Computed values

Ti2ZrHfN4 (Pmmm), neutral Zr-site vacancy (V_Zr), 32-atom host supercell, chemical potentials taken from the elemental phases / DFT (PBEsol) / E_form 3.81 eV
Nb3TiC2N2 (P-6m2), (11-20) slab, d_slab = 7.6 Å / DFT (PBE) / calculated band gap Eg 0.00 eV
KNi2Se2 (I4/mmm) / PET-OMat-S (machine-learned potential) / volume 20.4 Å³ per atom; vs expt.: volume = 20.49 Å³/atom (300 K, diffraction)
wurtzite InAs, (10-10) slab, d_slab = 11.1 Å / DFT-LDA (remark: doubtful: it includes the strain energy of another functional's geometry) / γ_surf 0.55 J/m^2; vs expt.: InAs (F-43m): surface energy = 0.43 J/m² (single crystal, (110) face, indentation)
MoSeTe (Pm), sheet, 1 layer / DFT-LDA (remark: doubtful) / WF 4.95 eV
MoWNbSi6 (Fmm2), (100) slab, d_slab = 6.8 Å / r2SCAN meta-GGA / density of electronic states g(E) within roughly 0.2 eV on either side of the Fermi level 0.724 states/eV per atom
IrSbTe (Pca21), (100) surface, 9.6 Å film / HSE06@PBE (remark: doubtful: the step to a band edge, which was taken from another method's bands, may not hold here) / EA 4.57 eV
BiGa2Se4 (P4/nnc), neutral Bi-site vacancy (V_Bi), 28 atoms per supercell / r2SCAN meta-GGA / total magnetic moment per cell 1.003 μB / maximum local spin moment 0.117 μB
Al2CS (R3m) / DFT-LDA / volume 15.3 Å³ per atom
w-BN (P63mc), Ti substituting for B, 1 in 24 / WC / maximum local spin moment 0.536 μB
Cr2Nb2CN (P4mm), (110) slab, d_slab = 6.4 Å / r2SCAN meta-GGA / calculated band gap Eg 0.00 eV
ZnCo3Si5 (P3m1), (11-20) slab, d_slab = 7.6 Å / WC / WF 4.46 eV
SnHfLaNaO6 (I-4) / LDA (VWN) / calculated band gap Eg 3.96 eV
InAg3 (C2/m), (100) slab, d_slab = 10.1 Å / r2SCAN meta-GGA (remark: doubtful: it includes the strain energy of another functional's geometry) / γ_surf 0.68 J/m^2
Ni3Fe (I4/mmm), (100) surface, 3.5 Å film / DFT (PBEsol) / density of electronic states g(E) within roughly 0.2 eV on either side of the Fermi level 1.244 states/eV per atom / spin polarization ratio near the Fermi energy -62.56 % / maximum local spin moment 2.926 μB
Zr2HfCN2 (Immm), (001) slab, d_slab = 4.9 Å / DFT (PBE) / γ_surf 2.45 J/m^2
β-Co, (001) slab, d_slab = 8.7 Å / r2SCAN meta-GGA / net magnetization 1.86 μ_B/atom
GaVC2 (R3m) / DFT-LDA / hole eff. mass (directional harmonic avg.) 0.811 mₑ
NbTaZr2Hf2N6 (Amm2) / r2SCAN meta-GGA / crystallographic density Dx 10.82 g/cm3 / nearest-neighbor distance averaged over all atoms 2.208 Å / cell parameter a 4.499 Å / unit-cell edge length b 4.499 Å / lattice parameter c 13.61 Å / mean separation ⟨d⟩ between niobium and its 6 closest neighbors 2.278 Å
Ga6Te3SeS2, neutral Ga-site vacancy (V_Ga) (next to 1 Ga and 3 Te) in a sheet, 36 atoms per supercell / PW91 (remark: doubtful) / WF 5.14 eV
villiaumite (NaF) / HSE06@PBE / calculated direct gap Eg,dir 8.250 eV; vs expt.: band gap = 11.5 eV (approximate)
Sb2SeTe2, ultrathin sheet, in-plane strain εxx = εyy = +1.2% / HSE06 hybrid DFT / calculated largest energy gap near the Fermi level 0.960 eV / calculated gap between the highest occupied and lowest unoccupied levels 0.960 eV
ordered Ga0.2Al0.8As (Imm2), (100) slab, d_slab = 8.1 Å / HSE06@PBE / EA 3.85 eV
Mo2S2SeTe (P3m1), Se-site Br (Br_Se), substituted fraction x = 1/4 / r²SCAN+D3(BJ) / cell parameter a 3.300 Å / lattice parameter c 12.97 Å / mean dopant–neighbour distance over the 3 closest atoms 2.660 Å / relative change in volume per atom 0.744 %
NiP (Pbca), (010) slab, d_slab = 10.3 Å / WC / density of electronic states g(E) within roughly 0.4 eV on either side of the Fermi level 0.456 states/eV per atom
Sb2Se2Te, ultrathin sheet / HSE03 / VBM depth below vacuum 5.75 eV
bct Sn (I4/mmm), (100) surface, 6.0 Å film / DFT (PBEsol) / density of electronic states g(E) within roughly 0.4 eV on either side of the Fermi level 0.488 states/eV per atom
A-type Y2O3, neutral H in an interstitial position (H_i), (0001) biaxial strain ε = +1%, 30-atom cell, O-rich limit / SevenNet-0 (machine-learned potential) / E_form 1.14 eV
In4BAs2Sb3 (Cm), In-site Pb (Pb_In) (next to 4 Sb), substituted fraction x = 1/12 / PW91 / density of electronic states g(E) within roughly 0.4 eV on either side of the Fermi level 0.155 states/eV per atom
ordered Ge2.5Sn0.5N4 (Pm), neutral N-site vacancy (V_N) (site 4 of 8), 28-atom host supercell, chemical potentials taken from the elemental phases / r2SCAN meta-GGA / E_form 2.87 eV
tetradymite-type Bi2Te2Se (R-3m), ultrathin sheet, N = 3 layers / PBE+D3(BJ) / me* 0.08 mₑ
MoReS2Te2 (Imm2), Sb substituting for S (next to 2 Mo and 1 Re), 25% Sb / r2SCAN meta-GGA / cell parameter a 7.074 Å / unit-cell edge length b 7.408 Å / lattice parameter c 10.38 Å / mean dopant–neighbour distance over the 3 closest atoms 2.670 Å / relative change in volume per atom 2.146 %